Calculated properties

CaHBr [P4/nmm], sheet, 2 layers | r²SCAN+D4 | theoretical band gap 4.7 eV
TiVZn6 [P4/mmm] | DFT-r2SCAN | theoretical band gap 0.0 eV
In5GaAl4P4As6 [Pm] | PBE0 | theoretical band gap 2.1 eV
zinc-blende SiGe [F-43m], (110) surface, 9.8 Å film, hydrogen-capped | HSE06@PBE | theoretical band gap 1.7 eV; vs measured: Si0.5Ge0.5 (alloy, amorphous): optical gap 1.45 eV (film, hydrogenated a-Si,Ge:H, about 50 at.% Ge, glow discharge, Tauc plot)
rutile VO2, (001) surface plane, t_film = 4.3 Å | DFT-PBEsol | theoretical band gap 0.0 eV; vs measured: bulk VO2 (P21/c): band gap 0.6 eV
M'-YTaO4, (010) surface plane, t_film = 16.3 Å | HSE06@PBE | theoretical band gap 6.0 eV; vs measured: bulk YTaO4 (P2/c): band gap 5.1 eV (powder, absorption edge and luminescence excitation)
NaTh3 [Pm-3m], (111) surface plane, t_film = 11.4 Å | DFT-r2SCAN | theoretical band gap 0.0 eV
SnMoO5 [P2_1/m], free-standing 2D crystal, 2 ML | HSE06@PBE | theoretical band gap 4.1 eV